Sr3SnNb8O24 (space group P-1) by hybrid DFT (HSE06) -> theoretical bandgap 3.00 eV
IrAsTe (space group P2_13) by hybrid DFT (HSE06) -> theoretical bandgap 1.45 eV
Hf2ON2 (space group P1) by an optimally tuned hybrid with spin-orbit coupling -> theoretical bandgap 3.15 eV
PbHfO3 (space group R3c) by hybrid DFT (HSE06) -> theoretical bandgap 4.08 eV [lab value: PbHfO3 (perovskite, Pbam): band gap 3.4 eV (optical measurement)]
CaAgSF (space group Pccm) by hybrid DFT (HSE06) -> theoretical bandgap 3.03 eV
SrCa2B12O21 (space group Pmn2_1) by DD-r2SCANH with spin-orbit coupling -> theoretical bandgap 10.73 eV
ZnNiIn4Al4F30 (space group P-1) by r2SCAN+rVV10 -> theoretical bandgap 1.87 eV
VF5 (space group Pnma) by r2SCAN+rVV10 -> theoretical bandgap 3.27 eV
HfOSe (space group P2_13) by hybrid DFT (HSE06) -> theoretical bandgap 3.40 eV
MoTeSe (space group Pnnm) by hybrid DFT (HSE06) -> theoretical bandgap 1.44 eV
Lu6YO9(OH)3 (space group P-6) by hybrid DFT (HSE06) -> theoretical bandgap 4.51 eV
TlCrGeSeS3 (space group P-1) by hybrid DFT (HSE06) -> theoretical bandgap 1.67 eV
Zr2Te2I (space group P-3m1) by r2SCAN+D4 -> theoretical bandgap 0.00 eV
U4Hf5P10 (space group C2/m) by DFT (r2SCAN) -> theoretical bandgap 0.00 eV
Re5GeB2 (space group I4/mcm) by DFT (r2SCAN) -> theoretical bandgap 0.00 eV
Bi2B3Br3 (space group I4/mcm) by hybrid DFT (HSE06) -> theoretical bandgap 2.04 eV
LiBaCuSnS4 (space group I-4) by hybrid DFT (HSE06) -> theoretical bandgap 2.30 eV
Cs2BeI4 (space group P2_1/m) by hybrid DFT (HSE06) -> theoretical bandgap 4.97 eV
Sc2SbTe (space group R-3m) by DFT (r2SCAN) -> theoretical bandgap 0.00 eV
Mg3In2AlP3Se2S (space group Pmn2_1) by hybrid DFT (HSE06) -> theoretical bandgap 2.61 eV
Na3Zn4InF12 (space group Im-3) by r2SCAN+rVV10 -> theoretical bandgap 3.94 eV
TiSi2(BH4)4F8 (space group F-43m) by hybrid DFT (HSE06) -> theoretical bandgap 5.40 eV
KAl2O2N (space group Amm2) by hybrid DFT (HSE06) -> theoretical bandgap 5.17 eV
SrRuH8 (space group I-4m2) by DFT (r2SCAN) -> theoretical bandgap 3.67 eV
KZn5V5O17(SO4) (space group P1) by r2SCANh -> theoretical bandgap 3.82 eV
GaVO4 (space group I-4) by r2SCAN+U -> theoretical bandgap 3.81 eV
baddeleyite-type TaON by hybrid DFT (HSE06) -> theoretical bandgap 3.17 eV [lab value: band gap 2.4 eV (powder, diffuse reflectance)]
NaGeSiN3 (space group P2_1) by hybrid DFT (HSE06) -> theoretical bandgap 4.95 eV
BaSr2Nb6F20 (space group P21/m) by DFT (r2SCAN) -> theoretical bandgap 1.50 eV
Rh6Pd2Zn6Te (space group P-4m2) by hybrid DFT (HSE06) -> theoretical bandgap 0.00 eV
Y3AsS3 (space group Pm-3m) by DFT (r2SCAN) -> theoretical bandgap 0.59 eV
NaAcN2H2 (space group C2/m) by PBE0 -> theoretical bandgap 3.58 eV